Calculated properties

La₂Zn₂GeIn (Amm2) | MACE-MPA-0 (machine-learned potential) (remark: doubtful: it relaxed to a cell whose proportions differ from the given one's by over 8%) | volume 25 Å³ per atom
In₃AlSb₄ (indium aluminum antimonide) (Amm2) | DFT-PBEsol | lowest optical phonon at the zone centre (negative if imaginary) 30.06 cm⁻¹ | mean lattice thermal conductivity at 300 K 9.396 W/(m K) | mean lattice thermal conductivity at 300 K with a single isotope of each element 9.444 W/(m K)
LaB₂C₂ (I4/mcm) | DFT-PBEsol | phonon-limited resistivity at 300 K 13 μΩ cm
cubic triniobium tin | DFT-PBEsol | density of states within about 0.2 eV of the Fermi level 1.493 states/eV per atom
KLiHgSe₂ (potassium lithium mercury selenide) (I4̄m2) | DFT-PBEsol | calculated band gap 0.6 eV
BaTiN2 (I-42d) | DFT-PBEsol | hole mass (harmonic mean over directions) 0.684 m_e | shear modulus (Hill average) 34.06 GPa | Young's modulus (Hill average) 91.95 GPa | elastic constant C11 200.9 GPa | elastic constant C12 73.33 GPa
Al₄GeAs₂Se (I4̄2m) | MACE-MPA-0+D3(BJ) (machine-learned potential) | formation energy -0.3 eV per atom
NdScSi (I4/mmm) | DFT-PBEsol | volume 23 Å³ per atom
Al₄N₂PAs (Pm) | DFT-PBEsol | lowest optical phonon at the zone centre (negative if imaginary) 82.02 cm⁻¹
TiNbWCu (Pmmm) | DFT (r2SCAN) | density 10.37 g/cm³ | mean distance to the nearest neighbour 2.704 Å | lattice constant a 3.242 Å | lattice constant b 4.329 Å | lattice constant c 4.429 Å | mean distance from the Cu site to its 8 nearest neighbours 2.724 Å
LiH (R3m) | r²SCAN+D4 | lowest optical phonon at the zone centre (negative if imaginary) 209.4 cm⁻¹ | mean electronic relative permittivity 3.748 | long-wavelength refractive index (mean over directions) 1.936 | birefringence (extraordinary less ordinary index) 0.021; vs measured: LiH (Fm-3m): electronic permittivity = 3.6 (low temperature), refractive index = 1.9 (prism indices at 436-589 nm extrapolated to infinite wavelength)
CsRbS (P42/mmc) | DFT-PBEsol | elastic Debye temperature 135.3 K
Ge2Sb2O (Cmc21) | DFT (r2SCAN) | formation energy -0.3 eV per atom
MnBeZn₂O₄ (manganese beryllium zinc oxide) (I4̄2m) | PBE0 | lowest optical phonon at the zone centre (negative if imaginary) 155.9 cm⁻¹
HfZrSe₂Te₂ (C2/m), -1.6% equibiaxial strain in (100) | r²SCAN+rVV10 | volume 28 Å³ per atom
half-Heusler TiIrAs | DFT-PBEsol (remark: doubtful) | static dielectric constant 26
Ge₃Se₂Te (C2/c) | DFT (r2SCAN) (remark: doubtful: the gap is so narrow that the bands may be inverted) | electron effective mass 0.13 electron masses
RuPt intermetallic (P3̄m1) | hybrid DFT (HSE06) | calculated band gap 0.0 eV
MoAl₂ intermetallic (Pmmn) | hybrid DFT (HSE06) | calculated band gap 0.0 eV; vs measured: MoAl2 (phase not stated): band gap = 0 eV (metallic, no gap)
YScAg₄ intermetallic (Cmmm) | PET-OMat-S (machine-learned potential) | volume 20 Å³ per atom
NbGa (Cmcm) | DFT (r2SCAN) | volume 16 Å³ per atom
rhombohedral KNbO3 (R3m), -1% biaxial strain in the (11-20) plane | r²SCAN+D3(BJ) (remark: without LO-TO splitting) | highest zone-center phonon 580 cm⁻¹; vs measured: unstrained KNbO3 (R3m): highest zone-centre phonon = 600 cm⁻¹ (A1(TO) frequency)
Y₂S₂BrI (Pmm2), using the Sc₂S₂BrI cell parameters | rVV10 | lowest optical phonon at the zone centre (negative if imaginary) 35.09 cm⁻¹
TaZr₂S₅Se (P3m1) | rVV10 (remark: without LO-TO splitting) | highest zone-center phonon 367 cm⁻¹